Simulation summary

Formula  Space group  System  experiment  Method  Remark  Result
FeRhPtAl  #47  at 3 GPa  -  r2SCAN+rVV10  -  net magnetization 0.98 μB per atom
Sn2CSi5  #35  -  -  DFT (LDA)  -  E_f 0.36 eV per atom
Tl2AgInCl6  P-3m1  -  -  DFT-PBE  -  average electron effective mass 0.98 m_e
TaZr2N3  #139  +1.5% uniaxial strain along [100]  -  DFT-PBEsol  -  V/N 11.4 Å^3/atom
V2PAsS6  #8  -  -  DFT (LDA)  -  density of electronic states g(E) within roughly 0.2 eV on either side of the Fermi level 0.582 states/eV per atom; DOS spin polarization near EF 89.40 %; maximum atom-resolved spin moment 1.539 μ_B
AuPd4In3  #187  at 5 GPa  -  DFT (r2SCAN)  -  density of electronic states g(E) within roughly 0.2 eV on either side of the Fermi level 0.573 states/eV per atom
Mg2GeSiN4  #7  +1.6% uniaxial strain along [100]  -  DFT-PBE  -  orientationally averaged effective hole mass (harmonic average) 1.548 m_e
Mg3ZnO4  #187  -  -  DFT-PBEsol  -  E_f -2.43 eV per atom
Ge3C  #156  -  -  DFT (LDA)  -  V/N 16.6 Å^3/atom
MoO2Se  #123  -  -  DFT-PBE  -  θD from elastic constants 492.0 K
Hf2TiSe6  #164  +0.8% biaxial strain in the (11-20) plane  -  DFT (LDA)  doubtful  density of electronic states g(E) within roughly 0.2 eV on either side of the Fermi level 0.171 states/eV per atom
Na2SnBr3I3  #42  -  -  HSEsol  -  calculated minimum vertical band gap 1.355 eV
WMoSe4  #187  on the lattice of WMoS4  Mo0.5W0.5Se2 (monolayer, P63/mmc): optical gap 1.57 eV (monolayer, 300 K, photoluminescence)  HSE06@PBE  -  calculated bandgap energy 0.96 eV
MnFe2Ge  #166  +3% biaxial strain in the (0001) plane  -  SevenNet-0 (machine-learned potential)  -  V/N 12.1 Å^3/atom
PbSn2Se3  #164  -3% uniaxial strain along [0001]  -  DFT-PBEsol  -  E(ε) − E(0) 3.580 meV/atom; σ (uniaxial, tension positive) -1.365 GPa
Gd3ReC7  #63  -  -  PBE+U  -  E_f 0.21 eV per atom